Benchmark for rock-salt ThN (Fm-3m)

Resistivity at 300 K
- lab: 20 μΩ cm (fcc)
- lab: 19 μΩ cm (ceramic, 300 K, hot pressed and sintered, corrected for 8-13% porosity, dc resistivity)
- calculated, r2SCAN: 21.19 μΩ cm
- calculated, PBEsol: 12.2 μΩ cm

Cohesive energy
- lab: 1426 kJ/mol, or 7.39 eV per atom (heats of formation)
- calculated, r2SCAN+rVV10: 7.37 eV/atom
- calculated, r2SCAN: 7.09 eV/atom
- calculated, PBE: 7.33 eV/atom

Formation energy
- lab: -93.5 kcal/mol, or -2.03 eV/atom (formation enthalpy, single crystal, 298 K)
- lab: -391.2 kJ/mol, or -2.027 eV/atom (formation enthalpy, 298 K)
- lab: -379 kJ/mol, or -1.964 eV/atom (formation enthalpy, 298.15 K, derived from the decomposition pressure of Th3N4)
- calculated, HSE06: -1.645 eV/atom
- calculated, PBEsol: -1.675 eV/atom
- calculated, r2SCAN: -1.728 eV/atom
- calculated, PBE: -1.54 eV/atom
- calculated, rVV10: -1.632 eV/atom
- calculated, PBE0: -1.647 eV/atom
- calculated, MACE-MPA-0 (a learned potential that was trained on PBE), at its own relaxed structure and not DFT's: -1.571 eV/atom
- calculated, the RPA on formation and cohesion (on r2SCAN's orbitals): -1.5 eV/atom
- calculated, r2SCAN+D4: -1.793 eV/atom
- calculated, LAK: -1.628 eV/atom
- calculated, revPBE: -1.409 eV/atom
- calculated, revTPSS: -1.653 eV/atom
- calculated, AM05: -1.586 eV/atom
- calculated, LDA: -1.853 eV/atom